Calculated properties

compound, symmetry, system, experimental value, method, remark, mean atomic volume [Å^3/atom]
cubic TlI, -, -, volume 36.99 Å³/atom (diffraction), PBE, -, 39.2
ordered Sn₀.₂Ge₀.₈Se₀.₂Te₀.₈, R3m, -, -, PET-OMat-S (machine-learned potential), -, 28.5
eta2-CuAl, -, +1.5% uniaxial deformation along [001], unstrained CuAl (C2/m): volume 14.03 Å³/atom (diffraction), r2SCAN, -, 13.8
wurtzite MgSe, P6₃mc, -, -, WC, -, 26.7
ordered In₀.₂₅Ga₀.₂₅Al₀.₅N, I-4, +1.2% uniaxial deformation along [100], -, PET-MAD-S 1.6 (machine-learned potential), -, 11.8
Fe3Ni2, Immm, -, -, PBE, -, 11.5
WCuBa₂O₆, I4/mmm, -, WCuBa2O6 (I4/m): volume 13.37 Å³/atom (diffraction), PBEsol, -, 13.3
ε-Ti2N, P42/mnm, -, volume 12.37 Å³/atom (diffraction), revPBE, -, 12.7
ordered RuGe₀.₅Si₀.₅, P2₁/m, -, -, MACE-MPA-0 (machine-learned potential), -, 14.4
ZnK₆Se₄, P6₃mc, -0.75% (0001) biaxial strain, -, PET-OMat-S (machine-learned potential), -, 33.1
bismuthinite (Bi₂S₃), Pnma, -2.4% (001) biaxial strain, unstrained Bi2S3 (Pnma): volume 25.35 Å³/atom (diffraction), PET-OMat-S+D3(BJ) (machine-learned potential), -, 23.5
WS₃, P4/ncc, under 6 GPa, -, PET-OMat-S (machine-learned potential), doubtful, 20.5